DFT results

| Crystal | Symmetry | Case | measured | Method | Result |
|---|---|---|---|---|---|
| trigonal TaSi5C6 | #156 | +3% biaxial strain in the (0001) plane | - | PET-OMat-S (machine-learned potential) | E_strain 28.98 meV/atom; direction-averaged in-plane stress σip (positive for tension) 12.95 GPa |
| cubic ordered NaBr0.25Cl0.75 | #221 | - | - | PBE | volume per atom 24.1 Å3/atom |
| trigonal LiBS2 | #156 | -1% uniaxial strain along [0001] | - | LDA | harmonic mean of the directional hole effective masses 0.882 m_e; E_strain 0.660 meV/atom; uniaxial tensile stress (negative in compression) -1.334 GPa |
| trigonal Sn5Li13 | #164 | -1.6% uniaxial strain along [1-100] | unstrained Sn5Li13 (P-3m1): volume 18.20 Å³/atom (diffraction) | PET-OMAD-S (machine-learned potential) | volume per atom 17.3 Å3/atom |